Ta3VO8 (space group P2/m) (+1% biaxial strain in the (001) plane) was studied in DFT (r2SCAN), where its net magnetic moment μ equals 0.3 Bohr magnetons per atom. tetragonal As₂CoNiO₆ (space group P4mm) was studied in DFT-PBEsol, where its net magnetic moment μ equals 0.1 Bohr magnetons per atom. Within DFT-PBEsol, VO₂(R) is found to have a net magnetic moment μ of 0.3 Bohr magnetons per atom. orthorhombic In₆NiMn₂La (space group Pmmn) was studied in DFT-PBE, where its net magnetic moment μ equals 0.0 Bohr magnetons per atom. Fe3Co2Pd5 (space group C2/m) was studied in WC, where its net magnetic moment μ equals 1.4 Bohr magnetons per atom. trigonal CrWN₂ (space group P3m1) (at the lattice parameters of WMoN₂) was studied in DFT (LDA), where its net magnetic moment μ equals 0.4 Bohr magnetons per atom. rhombohedral RuAlTi₂O₆ (space group R3) was studied in DFT-PBE, where its net magnetic moment μ equals 0.1 Bohr magnetons per atom. Within DFT (r2SCAN), Co2PdNi2 (space group R-3m) (at 10 GPa) is found to have a net magnetic moment μ of 1.1 Bohr magnetons per atom. Measurements on Ni0.75Pd0.25 (alloy, Fm-3m) at ambient pressure find a saturation moment per atom of 0.59 μB. Within DFT-PBE, Ni3Pd (space group Fm-3m) (at 2.5 GPa) is found to have a net magnetic moment μ of 0.5 Bohr magnetons per atom. When unstrained Co0.75Mn0.25 (alloy, Fm-3m) is measured, the saturation moment per atom is 0.5 μB (magnetisation). Within r2SCAN+rVV10, tetragonal Co₃Mn (space group P4/mmm) ((001)-plane biaxial strain: -1%) is found to have a net magnetic moment μ of 2.2 Bohr magnetons per atom. Within DFT-PBE, orthorhombic TaCrS₄ (space group Cmmm) is found to have a net magnetic moment μ of 0.4 Bohr magnetons per atom. Within DFT-PBE, a 2D slab of CoMnSeTe (remark: doubtful) is found to have a net magnetic moment μ of 0.4 Bohr magnetons per atom.